Computed values

We ran r2SCAN on ZrTi3N4 [Cmmm] and found that its volume is 10 Å³ per atom. When half-Heusler HfIrBi [F-43m] is calculated with r2SCAN, the volume is 22 Å³ per atom. When S (sulfur) [P21212] is calculated with rev-vdW-DF2, the volume is 26 Å³ per atom. In the lab, S (Fddd) shows a volume of 25.76 Å³/atom (298 K, diffraction). When Sn3NiCo3TiZr2 [P3m1] is calculated with PBEsol, the volume is 16 Å³ per atom. When RuCu2Te3 [Pca21] is calculated with r2SCAN+rVV10, the volume is 20 Å³ per atom. When Zr4N5 [Cmcm] is calculated with r2SCAN, the volume is 12 Å³ per atom. When Sr7Ga20O34Cl6 [R-3] is calculated with r2SCAN, the volume is 14 Å³ per atom. We ran r2SCAN+rVV10 on K3Nd2Sb3 [C2/m] and found that its volume is 38 Å³ per atom. When CeVO4 (cerium vanadate) [P21/c] is calculated with r2SCAN, the volume is 12 Å³ per atom. As measured, CeVO4 (P21/c) has a volume of 13.61 Å³/atom (diffraction). We ran r2SCAN on WTiTh2N6 [Fm-3m] and found that its volume is 12 Å³ per atom. We ran HSE06 on Ni6CoMn8O23F [P1] and found that its volume is 9 Å³ per atom. When RbFeO2 [Pna21] is calculated with r2SCAN, the volume is 17 Å³ per atom. Experiment gives RbFeO2 (Pbca) a volume of 16.86 Å³/atom (298 K, diffraction). We ran r2SCAN+rVV10 on Ga2TaSe5 [P63/mmc] and found that its volume is 22 Å³ per atom. When ZrLa3N4 [I-43m] is calculated with r2SCAN, the volume is 17 Å³ per atom. We ran r2SCAN on Al4CuRh3 [P4/mmm] and found that its volume is 13 Å³ per atom. When LaTiSbS6 [P21/m] (no spin) is calculated with r2SCAN+rVV10, the volume is 23 Å³ per atom. When Fe5Ga3O12 [Cm] is calculated with r2SCAN+U, the volume is 11 Å³ per atom. We ran r2SCAN+rVV10 on YSbSe4 [Pnma] and found that its volume is 26 Å³ per atom. When Ta2Zr5La3 [Pm] is calculated with r2SCAN, the volume is 27 Å³ per atom. When Sc3O4 [Cmcm] is calculated with r2SCAN, the volume is 11 Å³ per atom. When Ti3N [P42/mnm] is calculated with r2SCAN, the volume is 14 Å³ per atom. We ran r2SCAN on Ag2CoFe [P4/mmm] and found that its volume is 15 Å³ per atom. We ran HSE06 on Zn7Be5Si6O24 [P1] and found that its volume is 11 Å³ per atom. When Al4YN5 [P21] is calculated with r2SCAN, the volume is 11 Å³ per atom.